Computed values

Within SevenNet-0 (machine-learned potential), Mg10AlBi intermetallic (space group C2, no. 5) is found to have a V/N of 23.0 A^3/atom.

NaNbOH3 (space group P-1) (at 9 GPa) was studied in GGA-PBE, where its V/N equals 9.5 A^3/atom.

Within r²SCAN, the barium palladium sulfide BaPdS2 (space group Imma, no. 74) is found to have a V/N of 22.5 A^3/atom.

Within GGA-PBEsol, the copper rhodium selenide CuRh2Se4 (space group Fd-3m, no. 227) is found to have a V/N of 19.1 A^3/atom.

Within GGA-PBEsol, cadmium telluride (CdTe) (space group P6422, no. 181) (+1% uniaxial strain along [0001]) is found to have a V/N of 30.5 A^3/atom. When unstrained CdTe (F-43m) is measured, the volume is 34.01 Å³/atom (diffraction).

fcc titanium was studied in GFN1-xTB (tight binding), where its V/N equals 18.3 A^3/atom. Experiment gives Ti (P63/mmc) a volume of 17.66 Å³/atom (diffraction).

HfWCN (space group P3m1) was studied in SevenNet-l3i5 (machine-learned potential), where its V/N equals 11.1 A^3/atom.

TlGaPAs (space group Pmm2, no. 25) was studied in GGA-PBE, where its V/N equals 26.0 A^3/atom.

Within GGA-PBE, MgLa2CrO6 (space group R-3) is found to have a V/N of 12.0 A^3/atom.

Al2AsSb (space group R3m) was studied in GGA-PBE, where its V/N equals 26.8 A^3/atom.

wurtzite ZnS (space group P63mc) (+1.2% biaxial strain in the (0001) plane) was studied in Stillinger-Weber (force field), where its V/N equals 20.0 A^3/atom. Measurements on unstrained ZnS (P63mc) find a volume of 19.81 Å³/atom (diffraction).

Within r²SCAN, the nickel cobalt selenide NiCo2Se4 (space group Fd-3m, no. 227) is found to have a V/N of 16.9 A^3/atom.

tin(IV) sulfide (SnS2) (space group Fd-3m, no. 227) was studied in PET-OMat-S (machine-learned potential), where its V/N equals 24.2 A^3/atom.

Within SevenNet-0 (machine-learned potential), the scandium gallium bismuth oxide Sc2GaBiO6 (space group Cm, no. 8) is found to have a V/N of 12.2 A^3/atom.

cubic double perovskite strontium nickel molybdate (-2% biaxial strain in the (001) plane) was studied in GGA-PBEsol, where its V/N equals 11.7 A^3/atom. When unstrained Sr2NiMoO6 (I4/m) is measured, the volume is 12.16 Å³/atom (diffraction).

aluminum arsenide (AlAs) (space group Cmcm, no. 63) was studied in GFN1-xTB (tight binding) (remark: doubtful), where its V/N equals 16.6 A^3/atom. Measurements on AlAs (F-43m) find a volume of 22.67 Å³/atom (diffraction).

Within rigid-ion Morse (force field), the barium tin titanium oxide Ba2SnTiO6 (space group P4/mmm, no. 123) is found to have a V/N of 13.4 A^3/atom.

Pb2Ga intermetallic (space group I4/mmm, no. 139) was studied in MACE-MPA-0 (machine-learned potential), where its V/N equals 27.6 A^3/atom.

Al2SiO5 (space group C2/c, no. 15) was studied in PBE+D3, where its V/N equals 8.6 A^3/atom. Measurements on Al2SiO5 (P-1) find a volume of 9.17 Å³/atom (298 K, diffraction).

magnesium silicon nitride (MgSiN2) (space group P3m1, no. 156) (+0.5% biaxial strain in the (0001) plane) was studied in SevenNet-l3i5 (machine-learned potential), where its V/N equals 11.3 A^3/atom.

Within MACE-MPA-0 (machine-learned potential), WMoIrPt (space group Pmm2) (+1% uniaxial strain along [001]) is found to have a V/N of 15.2 A^3/atom.

Within PET-OMat-S (machine-learned potential), the cadmium zinc oxide CdZn2O3 (space group Cm, no. 8) (+2% uniaxial strain along [010]) is found to have a V/N of 13.9 A^3/atom.

Within PET-MAD-S 1.6+D3(BJ) (machine-learned potential), CaBiS2F (space group P4/nmm, no. 129) is found to have a V/N of 21.2 A^3/atom.

LiLa2TaO6 (space group P21/c) (-1% biaxial strain in the (001) plane) was studied in PET-MAD-S 1.6 (machine-learned potential), where its V/N equals 12.7 A^3/atom.

Within PET-OMat-S (machine-learned potential), FeTi2S3Se (space group Cm, no. 8) is found to have a V/N of 16.0 A^3/atom.

Within LDA, BaFCl (space group F-43m, no. 216) (at 8 GPa) is found to have a V/N of 22.4 A^3/atom. When BaFCl (P4/nmm) at ambient pressure is measured, the volume is 23.56 Å³/atom (diffraction).

SnSi3O8 (space group Imm2) was studied in GGA-PBEsol, where its V/N equals 8.9 A^3/atom.

the titanium cobalt nickel silicide TiCoNiSi6 (space group P3m1, no. 156) was studied in PET-MAD-S 1.6 (machine-learned potential), where its V/N equals 13.9 A^3/atom.

Within SevenNet-0 (machine-learned potential), the cadmium zinc arsenide CdZn2As2 (space group P-42m, no. 111) is found to have a V/N of 23.3 A^3/atom.

Co2Ni intermetallic (space group Cm, no. 8) (+1% uniaxial strain along [001]) was studied in r²SCAN, where its V/N equals 10.7 A^3/atom.

ordered Sc0.8In0.2N (space group I4/mmm, no. 139) was studied in PET-OMat-S+D3(BJ) (machine-learned potential), where its V/N equals 11.5 A^3/atom.

vanadium(III) oxide chloride (VOCl) (space group Pmmn, no. 59) (-1.6% biaxial strain in the (001) plane) was studied in rev-vdW-DF2, where its V/N equals 16.0 A^3/atom. Experiment gives unstrained VOCl (Pmmn) a volume of 16.44 Å³/atom (diffraction).